Computed values

formula, space group, system, method, result, experimental value
CuAu-ordered CuInTe2, P-4m2, -, PBE, magnetic moment per atom 0.00 μB per atom, -
CaPbF₆, #148, -, r2SCAN, ρ_calc 4.43 g/cm^3; cohesive energy 4.18 eV/atom, -
Ba₂Mn₃AsP₃, #44, transition: Néel, "r2SCAN fit to orders, mean field", Néel temperature in the mean-field approximation from a fit to the energies of magnetic configurations 1515 K, -
Sr₂SiS₄, #11, -, HSE06, calculated energy band gap 3.97 eV, "band gap 4.35 eV (monoclinic P21/m, powder, diffuse reflectance)"
half-Heusler HfPtSn, -, -, r2SCAN+rVV10, heat of formation -1.09 eV/atom, -
CsKPb₂F₆, #225, -, PBE, ρ_calc 5.01 g/cm^3; formation energy with respect to competing phases 45 meV per atom; cohesive energy 3.91 eV/atom, -
RbYbPt₃, #164, -, r2SCAN, cell volume per atom 23.5 Å³ per atom, -
Se₂S₁₀, #58, -, r2SCAN+rVV10, heat of formation 0.03 eV/atom, -
β-Cd(OH)₂, -, -, r2SCAN, ρ_calc 4.87 g/cm^3; formation energy with respect to competing phases -23 meV per atom; cohesive energy 3.44 eV/atom, density 4.8 g/cm³ (298 K)
CaLaAl2, Ama2, -, r2SCAN, cell volume per atom 26.2 Å³ per atom, -
Na₃MgF₅, #193, -, r2SCAN, ρ_calc 3.02 g/cm^3; cohesive energy 4.17 eV/atom, -
GeH2Cl2, Cmc21, -, r2SCAN+D4, ρ_calc 2.19 g/cm^3; formation energy with respect to competing phases 24 meV per atom, -
IrAs, #62, -, r2SCAN+rVV10, cell volume per atom 15.8 Å³ per atom, -
K₂Ac₃Te₄, #164, -, r2SCAN+rVV10, ρ_calc 5.39 g/cm^3; formation energy with respect to competing phases 30 meV per atom; cohesive energy 4.15 eV/atom; total density of states (TDOS) at EF 0.43 per eV per atom, -
EuTaO₄, #88, -, r2SCAN, cell volume per atom 12.8 Å³ per atom, -
AgRuF7, Imma, -, PBE, ρ_calc 3.35 g/cm^3; formation energy with respect to competing phases -25 meV per atom; cohesive energy 3.49 eV/atom; total density of states (TDOS) at EF 0.16 per eV per atom, -
EuMgAs₂, #194, -, r2SCAN, maximum magnetic moment on an individual atom 6.71 μ_B; magnetization 0.00 T; abs((N_↑ − N_↓)/(N_↑ + N_↓)) at EF 0.0 %; E(lowest non-FM order) − E(FM) -12 meV per magnetic atom, -
Mn(BF4)F, I-4, -, r2SCAN+U, magnetic moment per atom 0.00 μB per atom, -
PaUO4Cl2, Cm, -, r2SCAN+rVV10, K0 54 GPa, -
hexagonal Li₃Sb, -, -, r2SCAN, calculated energy band gap 0.85 eV, "band gap 1.0 eV (hexagonal, n-type)"
CoAs, #194, -, r2SCAN, cell volume per atom 13.5 Å³ per atom, CoAs (Cmcm): volume 13.43 Å³/atom (diffraction)
K₂CoCl₆, #225, -, PBE, heat of formation -1.20 eV/atom, -
InSe, #122, -, vdW-DF3-opt2, heat of formation -0.38 eV/atom, InSe (phase not stated): formation enthalpy -28 kcal/mol (298 K)
Na4Cu4Se3S, P4mm, -, r2SCAN, ρ_calc 4.67 g/cm^3; formation energy with respect to competing phases 46 meV per atom; cohesive energy 3.26 eV/atom, -
Y2SnSe5, P21/m, -, r2SCAN+rVV10, cell volume per atom 24.8 Å³ per atom, -
KAg2SbS4, I-42m, -, HSEsol, magnetic moment per atom 0.00 μB per atom, -
Sc₂Hf₂O₇, #9, -, r2SCAN, magnetic moment per atom 0.00 μB per atom, -
Bi₂CdS₄, #12, -, r2SCAN+rVV10, K0 41 GPa, -
Sb2Te2S, P-3m1, -, r2SCAN+D4, magnetic moment per atom 0.00 μB per atom, -
Be3B14, R3m, -, r2SCAN, cell volume per atom 7.1 Å³ per atom, -
LuCuGe, #186, -, PBE, ρ_calc 9.53 g/cm^3; formation energy with respect to competing phases -56 meV per atom; cohesive energy 4.45 eV/atom; total density of states (TDOS) at EF 0.15 per eV per atom, -
LiScTl, #194, -, r2SCAN, ρ_calc 6.87 g/cm^3; formation energy with respect to competing phases 0 meV per atom; cohesive energy 2.89 eV/atom; total density of states (TDOS) at EF 0.40 per eV per atom, -